As measured, bulk BiSb3Te6 (alloy, R-3m) has a band gap of 0.17 eV (FTIR absorption edge). r2SCAN+rVV10 predicts that a sheet of BiSb3Te6 (Cm) (1 layer) has a calculated energy gap of 1.00 eV. DFT-PBE predicts that a (100) slab of orthorhombic ordered Sn0.25Ge0.75 (Pmn21) (8.4 Å slab, dangling bonds saturated with H) has a slab thickness between the outermost non-H nuclei of 6.360 Å and a minimum pair distance r_min (H atoms omitted) of 2.468 Å. DFT-PBE gives a (001) slab of rock salt NbC (Fm-3m) (17.9 Å thin film) a mean nearest-neighbour distance of 2.203 Å, a film thickness measured between the outermost atomic centers of 15.82 Å and a separation of the closest pair of atoms of 2.095 Å. PBE+D3 gives a (100) slab of orthorhombic AgLiS (Cmcm) (4.5 Å thin film) an electron affinity (EA) of 3.07 eV. r2SCAN+rVV10 predicts that a (0001) slab of rhombohedral Y2O3 (R-3c) (10.1 Å thin film) has an ionization potential of 3.77 eV. DFT-r2SCAN gives the neutral P_i defect in rhombohedral ordered Ga0.5Al0.5P0.5As0.5 (R3m) (28-atom host supercell, chemical potentials taken from the elemental phases) an E_form of 3.20 eV. DFT-PBEsol gives Mg4SnGeSi2O12 (P1) a heat of formation of -2.48 eV atom⁻¹. PBE+D3(BJ) predicts that trigonal ordered Sn0.5Ge0.5S2 (P3m1) has a calculated maximum gap around the Fermi energy of 0.504 eV and a calculated energy gap between occupied and unoccupied states of 0.504 eV. In experiments on Mg0.5Zn0.5O (alloy), the band gap is 4.5 eV (film). r2SCAN+D4 gives a neutral Zn vacancy (site 1 of 2) in MgZnO2 (C2/m) (24-atom cell) a calculated maximum gap around the Fermi energy of 3.042 eV and a calculated energy gap between occupied and unoccupied states of 0.000 eV. DFT-r2SCAN predicts that the neutral Vac_Sn defect in orthorhombic ordered Sn0.5Ge0.5O2 (Pmn21) (calculated in a cell of 24 atoms) has a net spin magnetisation per cell of 4 Bohr magnetons and a largest local magnetic moment (spin contribution) of 0.647 Bohr magnetons. DFT-PBE predicts that monoclinic Y2AlSi2 (C2/m) has an average DOS within approximately ±0.4 eV of the Fermi level of 0.435 states/eV per atom. DFT-r2SCAN gives the Cd_Mg defect in orthorhombic MgHfB4 (Pmmm) (substituted fraction x = 1/4) a substitutional energy of 2.54 eV. DFT-PBE predicts that a (11-20) slab of trigonal ordered Hg0.5Zn0.5Se (P3m1) (8.3 Å thin film) (remark: doubtful: it includes the strain energy of another functional's geometry) has a surface energy of 0.15 J/m^2. PBE+U predicts that a (100) slab of monoclinic ordered Hf0.5Ti0.5O2 (C2/m) (6.1 Å thin film) (remark: doubtful: it includes the strain energy of another functional's geometry) has a surface energy of 1.56 J/m^2. DFT-PBEsol gives monoclinic TaNbO5 (P21/m) an average volume per atom of 13.8 Å³/atom. DFT-PBEsol gives As substituting for P (next to 4 Ir, 2 Ru and 3 Sc) in Sc3RuIr2P3 (Amm2) (8.33% As) an a of 3.817 Å, a lattice constant b of 11.01 Å, a c of 6.355 Å, a mean dopant-site bond length (CN = 9) of 2.602 Å and a change in average atomic volume of 0.802 %. DFT-HSE06 gives a thin film exposing the (111) face of Cr (thickness ~7 Å, Mo replacing the outermost Cr atoms) a calculated energy gap of 0.00 eV. DFT-HSE06 predicts that the neutral Vac_O defect in orthorhombic Nb2OC (Imm2) (calculated in a cell of 36 atoms) has a calculated energy gap between occupied and unoccupied states of 0.000 eV. HSE06@PBE predicts that a (11-20) slab of trigonal Al2GaP2As (P3m1) (3.9 Å thin film) has a calculated energy gap of 2.74 eV. DFT-PBE gives rhombohedral Ba5Al9 (R-3m) an average DOS within approximately ±0.4 eV of the Fermi level of 0.503 states/eV per atom. DFT-PBEsol predicts that a (110) slab of tetragonal MoSi2 (13.5 Å thin film) has a Fermi-level density of states of 0.316 states/eV per atom. DFT-PBE predicts that trigonal GeSi3C3Sn (P3m1) has a lowest ω_opt(Γ) (< 0 if imaginary) of 86.53 cm-1. DFT-PBEsol gives N substituting for O in MnP2O6 (P-31m) (1 in 18) a net spin magnetisation per cell of 14 Bohr magnetons and a largest local magnetic moment (spin contribution) of 4.454 Bohr magnetons. DFT-PBE gives a (10-10) slab of hexagonal InScS3 (P63/mmc) (7.2 Å thin film) an electron affinity (EA) of 5.04 eV.